Calculated properties

According to r²SCAN+U, SrFe3(PO4)3 in Imma has a largest magnetic moment from the spin density integrated over an atomic sphere of 4.03 μB and an E(best non-AM order) − E(best AM order) of -4.4 meV per magnetic atom. At the r2SCAN level, monoclinic In$_{4}$Y$_{2}$La$_{5}$ in P2/m shows a largest magnetic moment from the spin density integrated over an atomic sphere of 0.31 μB. According to r²SCAN+rVV10, FeS in Cmme has a largest magnetic moment from the spin density integrated over an atomic sphere of 2.93 μB. Experiment gives FeS (hexagonal) an ordered moment of 4 μB (for Fe, neutron diffraction). According to r²SCAN+U, monoclinic RaNpP$_{2}$O$_{8}$ in C2/c has a largest magnetic moment from the spin density integrated over an atomic sphere of 2.68 μB. At the r²SCAN+U level, NaCuPO4 in P21/c shows a largest magnetic moment from the spin density integrated over an atomic sphere of 0.77 μB, an avg. spin splitting (VBM − 1 eV to VBM) of 0.027 eV, a mean spin-splitting energy over the first 1 eV of the unoccupied bands of 0.007 eV and an E(best non-AM order) − E(best AM order) of 0.5 meV per magnetic atom. According to r2SCAN, EuPdGa3 in Cmcm has a largest magnetic moment from the spin density integrated over an atomic sphere of 6.76 μB. At the r²SCAN+U+rVV10 level, monoclinic V$_{2}$Br$_{3}$Cl in C2/m shows a largest magnetic moment from the spin density integrated over an atomic sphere of 2.51 μB. At the r2SCAN level, monoclinic CmNbO$_{4}$ in P2/c shows a largest magnetic moment from the spin density integrated over an atomic sphere of 6.44 μB. At the r²SCAN+U level, Na3Mn2SbO6 in C2/m shows a largest magnetic moment from the spin density integrated over an atomic sphere of 4.26 μB. At the r2SCAN level, rhombohedral Ru$_{2}$O$_{3}$F$_{3}$ in R-3 shows a largest magnetic moment from the spin density integrated over an atomic sphere of 1.00 μB. At the r2SCAN level, Mn4Te3Se in P-6m2 shows a largest magnetic moment from the spin density integrated over an atomic sphere of 4.36 μB, an avg. spin splitting (VBM − 1 eV to VBM) of 0.093 eV, a mean spin-splitting energy over the first 1 eV of the unoccupied bands of 0.021 eV and an E(best non-AM order) − E(best AM order) of 26 meV per magnetic atom. At the r2SCAN level, LaFeAl11 in C2/m shows a largest magnetic moment from the spin density integrated over an atomic sphere of 1.89 μB. According to r²SCAN+U+rVV10, MoSeCl3 in C2/c has a largest magnetic moment from the spin density integrated over an atomic sphere of 1.49 μB and an E(best non-AM order) − E(best AM order) of -2.9 meV per magnetic atom. At the r²SCAN+U level, Cr2Ti3Nb(PO4)6 in P1 shows a largest magnetic moment from the spin density integrated over an atomic sphere of 3.24 μB. According to r²SCAN+U, trigonal WTiCoO$_{6}$ in P-31c has a largest magnetic moment from the spin density integrated over an atomic sphere of 2.65 μB, an avg. spin splitting (VBM − 1 eV to VBM) of 0.009 eV, a mean spin-splitting energy over the first 1 eV of the unoccupied bands of 0.011 eV and an E(best non-AM order) − E(best AM order) of 1.1 meV per magnetic atom. According to r2SCAN, rhombohedral HfPa$_{3}$Li$_{3}$Se$_{8}$ in R-3m has a largest magnetic moment from the spin density integrated over an atomic sphere of 1.27 μB. At the r2SCAN level, orthorhombic ZrCrAgSe$_{4}$ in Imma shows a largest magnetic moment from the spin density integrated over an atomic sphere of 2.96 μB and an E(best non-AM order) − E(best AM order) of -38 meV per magnetic atom. At the r2SCAN level, monoclinic Ru$_{3}$Ca$_{2}$O$_{8}$ in C2/m shows a largest magnetic moment from the spin density integrated over an atomic sphere of 1.18 μB. At the r²SCAN+U level, tetragonal CrGaTeO$_{6}$ in P4$_{2}$nm shows a largest magnetic moment from the spin density integrated over an atomic sphere of 2.43 μB and an E(best non-AM order) − E(best AM order) of -1.4 meV per magnetic atom. According to r²SCAN+rVV10, triclinic C$_{14}$H$_{18}$Cu$_{2}$N$_{2}$O$_{14}$ in P-1 has a largest magnetic moment from the spin density integrated over an atomic sphere of 0.68 μB. At the r2SCAN level, YFe2Al2B in P4/mmm shows a largest magnetic moment from the spin density integrated over an atomic sphere of 1.80 μB and an E(best non-AM order) − E(best AM order) of -100 meV per magnetic atom. According to r2SCAN, V6CrFe in C2/m has a largest magnetic moment from the spin density integrated over an atomic sphere of 2.01 μB. At the r2SCAN level, tetragonal GaCo$_{4}$La$_{2}$Ge$_{3}$ in P-4m2 shows a largest magnetic moment from the spin density integrated over an atomic sphere of 1.50 μB. According to r2SCAN, hexagonal WFeN$_{2}$ in P6$_{3}$/mmc has a largest magnetic moment from the spin density integrated over an atomic sphere of 3.36 μB, an avg. spin splitting (VBM − 1 eV to VBM) of 0.031 eV, a mean spin-splitting energy over the first 1 eV of the unoccupied bands of 0.011 eV, a maximum current spin polarization of 0.0 % and an E(best non-AM order) − E(best AM order) of 17 meV per magnetic atom. At the r²SCAN+U level, BaCr2O4 in Pmmn shows a largest magnetic moment from the spin density integrated over an atomic sphere of 2.42 μB, an avg. spin splitting (VBM − 1 eV to VBM) of 0.003 eV and a mean spin-splitting energy over the first 1 eV of the unoccupied bands of 0.010 eV. At the r²SCAN+U level, orthorhombic Pu$_{2}$ZnCuO$_{8}$ in Cmmm shows a largest magnetic moment from the spin density integrated over an atomic sphere of 1.93 μB. At the r2SCAN level, MnAu3In in P21/m shows a largest magnetic moment from the spin density integrated over an atomic sphere of 4.16 μB. According to r²SCAN+rVV10, trigonal Bi$_{2}$EuCa$_{2}$ in P-3m1 has a largest magnetic moment from the spin density integrated over an atomic sphere of 6.96 μB. At the r2SCAN level, hexagonal Co$_{6}$TiGe$_{6}$ in P6/mmm shows a largest magnetic moment from the spin density integrated over an atomic sphere of 0.57 μB. According to r²SCAN+U, monoclinic NiCuNa$_{2}$F$_{6}$ in P2$_{1}$/c has a largest magnetic moment from the spin density integrated over an atomic sphere of 1.73 μB, an avg. spin splitting (VBM − 1 eV to VBM) of 0.008 eV, a mean spin-splitting energy over the first 1 eV of the unoccupied bands of 0.002 eV and an E(best non-AM order) − E(best AM order) of 0.6 meV per magnetic atom. At the r²SCAN+rVV10 level, PuAs in Fm-3m shows a largest magnetic moment from the spin density integrated over an atomic sphere of 4.79 μB. Experiment gives it an ordered moment of 0.75 μB (for Pu, at a low temperature, by neutron diffraction, on a single crystal). At the r2SCAN level, CeOs4B4 in P42/n shows a largest magnetic moment from the spin density integrated over an atomic sphere of 0.48 μB.